Simulation summary

| Crystal | Space group | Theory | Remark | Volume [Å³ per atom] | expt. |
|---|---|---|---|---|---|
| K2Cd2SSe2 | #12 | OFR2 | - | 29 | - |
| Pb3P2Se6 | #147 | TM | - | 28 | - |
| InHfZr4N4 | Cm | BEEF-vdW | - | 15 | - |
| ordered Al0.3In0.1Ga0.6P | #1 | GGA-PBEsol | - | 21 | - |
| La5Sn2Ge | #55 | GGA-PBEsol | - | 32 | - |
| MgTiRhPt | P-42m | r2SCAN meta-GGA | - | 15 | - |
| NbMo2S2Se4 | #8 | rVV10 | - | 21 | - |
| YTi2Ir2 | I4/mmm | SevenNet-l3i5 (machine-learned potential) | doubtful: it relaxed to a cell whose proportions differ from the given one's by over 8% | 20 | - |
| orthorhombic perovskite BiInO3 | #33 | r²SCAN+rVV10 | - | 14 | volume 13.99 Å³/atom (diffraction) |
| Ag2CdGeSe2Te2 | #1 | PET-MAD-S 1.6+D3(BJ) (machine-learned potential) | - | 29 | - |
| Na2LiTeF | #123 | WC | - | 19 | - |
| Cs2TlSb | #44 | HSE06 hybrid DFT | - | 47 | - |
| AlGa2N3 | #36 | r2SCAN meta-GGA | - | 11 | - |
| Mg3SSe2 | #71 | r2SCAN meta-GGA | - | 20 | - |
| MgScHfFe | #99 | r2SCAN meta-GGA | - | 19 | - |
| Sc2O3 | #167 | r²SCAN-L | - | 12 | Sc2O3 (Ia-3): volume 11.92 Å³/atom (diffraction) |
| Ni2Se3S | C2/m | rVV10 | - | 18 | - |
| ordered Hf0.75Ti0.25SSe | #6 | SevenNet-0+D3(BJ) (machine-learned potential) | - | 22 | - |
| InGa3Al4Sb4As4 | P1 | PET-OMAD-S (machine-learned potential) | - | 26 | - |
| ordered SrSe0.25Te0.75 | #65 | PET-OMAD-S (machine-learned potential) | - | 34 | - |
| Sc5Co | #2 | SevenNet-0 (machine-learned potential) | - | 21 | - |
| Zn3SnSe4 | #121 | PET-OMAD-S (machine-learned potential) | - | 26 | - |
| Y4Al3Zn3 | Amm2 | GGA-PBEsol | - | 21 | - |
| Ti6Zn7 | #166 | r2SCAN meta-GGA | doubtful | 15 | - |
| BaAg2Zn2 | I4/mmm | r²SCAN+SOC | - | 23 | - |
| CaAuBi2 | #139 | PET-OMAD-S (machine-learned potential) | - | 26 | - |
| RhCu2Al3 | P-3m1 | GGA-PBEsol | - | 13 | - |
| ordered Hf0.5Zr0.5TiAs | #63 | HSEsol | - | 17 | - |
| SrAu3Sn2 | C2/m | PET-MAD-S 1.6 (machine-learned potential) | - | 23 | - |
| ZnSeF | #5 | r2SCAN meta-GGA | - | 21 | - |
| Ga3NPSb | #8 | GGA-PBEsol | - | 19 | - |
| Sr2Ag2ZrS5 | #12 | GGA-PBEsol | - | 22 | - |